PBEsol+DMFT predicts that MoBr4 [C2/m, No. 12] (+0.8% uniaxial strain along [001]) has a largest persistent d-electron local moment in the paramagnet of 0.797 μB, a largest unscreened (instantaneous) d-shell local moment of 1.878 μB and a mass enhancement factor of 1.636. SCAN gives LaRuSnSi [P21/m] a D(E) averaged from about 0.2 eV below to about 0.2 eV above EF of 0.337 states/eV per atom. optPBE-vdW gives Li3SbO4 [C2/m, No. 12] a cell volume per atom of 9.8 Å^3/atom. As measured, Li3SbO4 (P2/c) has a volume of 9.49 Å³/atom (293 K, diffraction). PET-OMat-S (machine-learned potential) gives Mn7Si [Fm-3m, No. 225] a bulk modulus of 116 GPa. revTPSS gives Ca2Sn3O8 [C2/m, No. 12] a heat of formation of -2.26 eV/atom. PET-OMAD-S (machine-learned potential) gives PbSnTe2 [P2/m, No. 10] a relative energy E_rel (reference: C2/m ordering) of 2.842 meV atom⁻¹. r2SCAN predicts that CdTiO3 [Pnma, No. 62] has a volumetric mass density of 6.255 g/cc, a mean NN distance of 2.028 Å, a unit-cell edge length a of 5.438 Å, a b of 7.641 Å, a unit-cell edge length c of 5.322 Å and a closest interatomic contact involving cadmium of 2.261 Å. As measured, it has a density of 6.32 g/cm³ (perovskite) and a = 5.422, b = 7.619, c = 5.307 Å (300 K, high-resolution neutron powder diffraction, on the paper's own axes). r2SCAN predicts that AcCuF6 [R-3m, No. 166] (remark: not the ground state) has a cell volume per atom of 12.7 Å^3/atom.